tetragonal SrTiO3 in I4/mcm, H substitutional on O (6-fold site), 1 out of 24 | DFT-PBEsol | calculated widest gap in the density of states around EF: 2.106 eV | calculated occupied-unoccupied gap: 0.000 eV [expt.: undoped SrTiO3 (perovskite, I4/mcm): band gap = 3.26 eV (single crystal, 3 K, optical absorption)]
MoIr2Co in Cmcm, Ni substituting for Co, 1 in 8 | r²SCAN+rVV10 | ΔE_sub: -0.06 eV
V5Se2S2 in C2/m | DFT-PBEsol | mean density of states in a window of roughly ±0.4 eV centred on EF: 0.669 states/eV per atom | alloy formation enthalpy from the I4/m parent compounds V5Se4 and V5S4: -4.553 meV/atom
La2BiO5 in C2, neutral O interstitial, 32-atom host supercell | DFT-HSE06 | calculated widest gap in the density of states around EF: 2.494 eV | calculated occupied-unoccupied gap: 2.494 eV
Cs4TlBi3 in Pmm2, neutral F in an interstitial position, 32-atom host supercell | DFT (LDA) | mean density of states in a window of roughly ±0.4 eV centred on EF: 0.419 states/eV per atom
CdVO3 in Pnma, neutral O vacancy (4-fold site), 40-atom host supercell | r²SCAN+D3(BJ) | M_tot per cell: 8 μB | largest local magnetic moment (spin contribution): 0.780 μB
Ti2Pt2Pd (100) surface in P4/mbm, 10.9 Å thick | DFT (LDA) | mean density of states in a window of roughly ±0.2 eV centred on EF: 1.103 states/eV per atom
Be2H3BO5 in P1 | HSE06+D3(BJ) | calculated Eg (direct): 7.705 eV
In2BiSbS4 in P2/m | DFT-r2SCAN | atomic volume: 25.3 Å³/atom
A15 Nb3Si, Sb substitutional on Nb, 1 out of 24 | r²SCAN+D3(BJ)-ATM | ΔE_sub: 0.48 eV
SrW6S8 in R-3 | DFT-r2SCAN (remark: doubtful: the cell's symmetry or starting geometry may have kept it from a lower structure) | mean density of states in a window of roughly ±0.4 eV centred on EF: 0.478 states/eV per atom
LaScZn2 (110) surface in P4/mmm, 7.3 Å thick | AM05 | mean density of states in a window of roughly ±0.2 eV centred on EF: 1.060 states/eV per atom
AuCu4In in F-43m, Sn substitutional on In, 1 out of 4 | WC (remark: doubtful: it includes the strain energy of another functional's geometry) | ΔE_sub: 0.07 eV
Mg4Rh2Ag3 (10-10) surface in P-3m1, 7.7 Å thick | r²SCAN+rVV10 | E_vac − EF: 3.96 eV
IrAl5 in I4/mcm, neutral Ir interstitial, 48-atom cell, Al-rich growth conditions | rev-vdW-DF2 (remark: doubtful: it includes the strain energy of another functional's geometry) | ΔEf: 1.74 eV
Pb3Se2Te (11-20) surface in P-3m1, 8.8 Å thick | DFT-HSE06 | mean nearest-neighbour distance: 2.888 Å | slab thickness between the outermost nuclei: 7.061 Å | min. internuclear distance: 2.845 Å
Heusler NbCo2Al in Fm-3m, Sn substituting for Nb, 1 in 8 | DFT-PBEsol | mean density of states in a window of roughly ±0.4 eV centred on EF: 0.593 states/eV per atom | spin polarization near the Fermi level: 1.84 % | M_tot per cell: 14.52 μB | largest local magnetic moment (spin contribution): 0.997 μB
Bi2Sb4SeTe8 in P3m1, neutral Cu in an interstitial position, 45-atom host supercell, chemical potentials taken from the elemental phases | r²SCAN+D3(BJ)-ATM | ΔEf: 0.99 eV
Pb4O2SBr2 (010) surface in C2/m, 8.1 Å thick | DFT-HSE06 | ionization potential: 5.57 eV
InNbO3 in R-3, nanosheet, 2 layers thick | DFT-r2SCAN | ionization potential: 4.36 eV
TaRuNi4 in F-43m, Co substitutional on Ru, 1 out of 4 | PET-OMat-S (machine-learned potential) | ΔE_sub: 0.18 eV
stannite Ag2CdGeSe4 (100) surface, 11.7 Å thick | DFT-HSE06 | surface formation energy: 0.47 J m⁻²
HfVS2Se2 in Pm, nanosheet, 1L nanosheet | PET-OMat-S (machine-learned potential) (remark: doubtful: it includes the strain energy of another functional's geometry) | formation enthalpy: -1.06 eV/atom
Zr2Ir6B in Fm-3m, (111) surface, 4.6 Å film | DFT-PBEsol | surface formation energy: 2.66 J m⁻²
FeIr3Zn2 in Cmmm | DFT-r2SCAN | magnetic moment per atom: 0.72 μB/atom
Co5Pd3 in I4/mmm, Ni substituting for Co (next to 8 Co and 4 Pd), 5% Ni | rev-vdW-DF2 | mean density of states in a window of roughly ±0.4 eV centred on EF: 1.164 states/eV per atom | spin polarization near the Fermi level: -69.53 % | largest local magnetic moment (spin contribution): 1.787 μB
Pb3ZnSSe3 in Amm2 | DFT-HSE06 | me*: 0.24 mₑ
Cu5AgZnO8 in Immm | DFT-PBEsol | atomic volume: 12.6 Å³/atom
Ba3Cu2O5, (010) surface slab, thickness: approx. 8 Å, indexing: ordered cell, substitution: Sr for outermost Ba | DFT-r2SCAN | ionization potential: 3.36 eV
ScAgTe2 (001) surface in P-421m, 18.2 Å thick | mBEEF | electron affinity (EA): 4.35 eV
beta-ZnP2 | MS1 | calculated widest gap in the density of states around EF: 1.244 eV | calculated occupied-unoccupied gap: 1.244 eV [expt.: band gap = 1.6 eV (beta, monoclinic, exciton optical spectroscopy)]
Nb5Al3, (101) surface slab, ca. 11 Å thick, outermost niobium exchanged for zirconium | DFT (LDA) | E_vac − EF: 3.69 eV